When KSn2I4Br (space group I4/mcm) is calculated with DD-RSH-CAM with spin-orbit coupling, the theoretical E_g is 2.92 eV. We ran a search for surface states (r2SCAN) on clinopyroxene MgGeO3 (space group C2/c) (remark: may differ on a face or cut of like energy) and found that its theoretical band gap of the surface at the semilocal level is 3.38 eV. When Ta3VC4 (space group R-3m) is calculated with r2SCAN, the maximum local moment m_max is 0.66 μ_B, the saturation magnetic polarisation J_s is 0.00 T, the absolute value of the spin polarization at E_F is 0.00 % and the E(lowest non-FM order) − E(FM) is -23 meV per magnetic atom. When VPt₄ intermetallic (space group I4/m, No. 87) is calculated with a learned potential, on slabs that it relaxed and DFT didn't, the area-weighted surface energy of the Wulff shape (MLIP-relaxed slabs, no DFT relaxation) is 2.48 J m-2, the surface area share of the dominant form in the equilibrium morphology (slabs relaxed by ML potential, not DFT) is 63 %, the Wulff shape flatness (MLIP-relaxed slabs, no DFT relaxation) is 1, the elongation of the Wulff construction from slabs optimized with a machine learning interatomic potential but not with DFT is 1 and the Wulff shape sphericity (MLIP-relaxed slabs, no DFT relaxation) is 0.94. We ran r2SCANh on CuMg22InMo8N32 (space group Cm) and found that its bandgap calculated with spin–orbit coupling (SOC) is 2.22 eV, its D_calc is 3.92 g/cm^3 and its decomposition energy ΔE_d (compound minus competing phases) is 32 meV per atom. When ZnThAsN (space group P4/nmm, No. 129) is calculated with r2SCAN, the total magnetic moment per atom is 0.00 μ_B/atom. We ran r2SCAN on Ti₄GeC₂O (space group R3̄m, No. 166) and found that its total magnetic moment per atom is 0.00 μ_B/atom. We ran r2SCAN on NbW8Cd (space group C2/m) and found that its total magnetic moment per atom is 0.00 μ_B/atom. We ran r2SCAN on AlHfF7 (space group P21/c) and found that its total magnetic moment per atom is 0.00 μ_B/atom. When K3B6O10Br (R3m) is measured, the volume is 13.12 Å³/atom (296 K, diffraction). When K₃B₆O₁₀Br (space group R3m, No. 160) is calculated with r2SCAN, the atomic volume is 13.1 Å3/atom. We ran r2SCAN+rVV10 on SnMg₂SiP₄ (space group Pc, No. 7) and found that its G is 32 GPa and its Young's modulus is 85 GPa. When the indium aluminum phosphide InAl₂P₃ (space group Cmc2₁, No. 36) is calculated with r2SCAN+rVV10, the D_calc is 3.30 g/cm^3, the decomposition energy ΔE_d (compound minus competing phases) is 3 meV per atom and the E_coh is 4.06 eV per atom. We ran r2SCAN on OsSi₂P₄ (space group Cm, No. 8) and found that its formation energy is -0.38 eV per atom. When a (101̄0) slab of magnesium nickel boride MgNi₃B₂ (space group P6₂22, No. 180) (NSP calculation) is calculated with r2SCAN, the surface energy per unit area is 2.05 J m-2. When Ba3MgCdSb2Te2 (space group R3m) is calculated with r2SCAN+rVV10, the atomic volume is 36.9 Å3/atom. We ran r2SCAN+rVV10 on RhTe (space group P63/mmc) and found that its B_0 is 141 GPa. When V₅Cr₂Hg₂ intermetallic (space group I4/mmm, No. 139) is calculated with r2SCAN, the D_calc is 9.18 g/cm^3, the E_coh is 3.36 eV per atom and the Fermi-level density of states is 0.944 per eV per atom. We ran r2SCAN+rVV10 on Al2Cr2Se5 (space group P63/mmc) (remark: the magnetic order is undecided) and found that its total magnetic moment per atom is 0.89 μ_B/atom. We ran r2SCAN on the lithium zinc gallium arsenide LiZnGaAs₂ (space group P4̄m2, No. 115) and found that its theoretical smallest direct gap is 0.74 eV. When low-temperature clinopyroxene CrLiSi₂O₆ is calculated with r2SCAN+U, the D_calc is 3.47 g/cm^3 and the decomposition energy ΔE_d (compound minus competing phases) is -10 meV per atom. We ran r2SCAN+rVV10 on InGaF6 (space group R-3) and found that its minimum eigenvalue of the hole effective-mass tensor is 5.82 m_0, its maximum eigenvalue of the hole effective-mass tensor is 6.44 m_0, its energy separation between the VBM and the opposite-spin valence band edge is 0.00 eV and its separation ΔE between the top valence band and the next lower band at the hole band edge is 0.14 eV. We ran r2SCAN on the vanadium oxide V₁₃O₁₄ (space group P1̄, No. 2) and found that its formation energy is -2.30 eV per atom. We ran RPBE on the (01-11) surface of PdPtGa2Al (space group P3m1) (slab: large) and found that its RPBE adsorption energy of O is 0.24 eV, its adsorption energy of CO calculated with the RPBE functional is -0.67 eV and its RPBE adsorption energy difference ΔE_O − ΔE_CO is 0.91 eV. We ran RPBE on the (210) surface of TiCuSi (space group Pnma) and found that its RPBE adsorption energy of H is -0.36 eV.